Computed values

Formula  Case  Method  Remark  ω<sub>max</sub>(Γ) [cm^-1]  observed
zinc-blende GaSb  -1% biaxial strain in the (001) plane  GGA-PBEsol  without LO-TO splitting  224  unstrained GaSb (zinc blende, F-43m): highest zone-centre phonon 225.6 cm⁻¹ (Raman scattering)
fluorite-type LuH<sub>2</sub>  -  DFT-LDA  without LO-TO splitting  1231  highest zone-centre phonon 1200 cm⁻¹ (powder, Raman spectroscopy)